Computed values

tetragonal yttrium dicarbide (I4/mmm) / PET-OMat-S (machine-learned potential) (remark: without LO-TO splitting) / highest phonon wavenumber at q = 0 (without LO–TO splitting): 1638 1/cm
Bi2 Mg1 Ni2 Y1 (P-3m1) / AM05 / calculated band-gap energy: 0.00 eV
Mg2Cd2S3Se (R3m) / PET-OMat-S (machine-learned potential) / lowest zone-centre optic mode frequency (negative when imaginary): 32.00 1/cm
Mg1 S2 Se2 Zn3 (R3m) / AM05 / cell volume per atom: 21.8 A^3/atom
Cl5 I1 P3 Rh3 (P31m) / DFT-LDA / effective mass of electrons: 0.41 mₑ
Al1 Mo1 O4 (Cmmm), at the lattice parameters of MoInO4 / r2SCAN+rVV10 / net spin moment: 0.17 μB/atom
Ag2 Mg1 Sc3 (P4/mmm) / HSE06 hybrid DFT (remark: without LO-TO splitting) / highest phonon wavenumber at q = 0 (without LO–TO splitting): 259 1/cm
C1 Si1 Ta2 (Pmn2_1) / HSE06 hybrid DFT / E_f: -0.45 eV per atom
Al4 As3 Ga2 P3 (Pmm2) / HSE06 hybrid DFT (remark: doubtful: it includes the strain energy of another functional's geometry) / E_f: -0.62 eV per atom
K1 Mg1 Na2 P4 Rb1 Zn3 (Cm) / r2SCAN meta-GGA / effective mass of electrons: 0.17 mₑ
MnCo4Ga3 (R-3m) / v2-sregTM / density of electronic states g(E) within roughly 0.2 eV on either side of the Fermi level: 0.587 states/eV per atom / spin polarization near the Fermi level: 36.17 % / maximum atom-resolved spin moment: 3.060 μ_B
VWCuPt (Pmmm) / PET-OMat-S (machine-learned potential) (remark: without LO-TO splitting) / highest phonon wavenumber at q = 0 (without LO–TO splitting): 217 1/cm
Al1 Mo3 Nb3 Pt1 (Pmm2) / PET-OMat-S (machine-learned potential) / bulk modulus K: 191 GPa
Ge1 Si1 (P-6m2), biaxially strained by +1% in the (0001) plane / GGA-PBEsol / strain energy Es: 2.608 meV/atom / ⟨σ∥⟩ (tension positive): 1.949 GPa
silica (Pna2_1) / rigid-ion Morse (force field) (remark: doubtful) / cell volume per atom: 15.1 A^3/atom; vs observed: SiO2 (P3121): volume = 12.56 Å³/atom (diffraction)
Hg2 Se1 Te2 Zn1 (Cm) / HSEsol / calculated band-gap energy: 0.33 eV
TaNbTiSnS8 (P-1) / HSE12s+SOC / calculated band-gap energy: 0.00 eV
Li5 P1 Te1 (P4/mmm) / SCAN / E_f: -0.87 eV per atom
L12 ScIr3 (Pm-3m) / r2SCAN meta-GGA / electron-phonon mass enhancement parameter λ: 0.884 / 300 K electron mean free path: 3.673 nm
gallium telluride (R-3m), -1.5% uniaxial strain parallel to [11-20] / rVV10 / lowest zone-centre optic mode frequency (negative when imaginary): 44.19 1/cm
Ca2 O8 Sn1 Ti2 (C2/m) / r2SCAN meta-GGA / cell volume per atom: 12.9 A^3/atom
silver gallium selenide (P-4m2) / GAM / cell volume per atom: 27.5 A^3/atom; vs observed: AgGaSe2 (I-42d): volume = 24.26 Å³/atom (diffraction)
Au1 Ba1 O4 (P-1) / HSE06 hybrid DFT / ρ: 6.787 g/cc / average distance from each atom to its closest neighbor: 1.846 Å / cell parameter a: 4.881 Å / b-axis length: 6.046 Å / c: 6.737 Å / Au-site bond length averaged over the 4 nearest neighbours: 2.001 Å
Br4 Cl2 Na1 Rb1 Te1 (C2) / AM05 (remark: doubtful: it includes the strain energy of another functional's geometry) / E_f: -1.08 eV per atom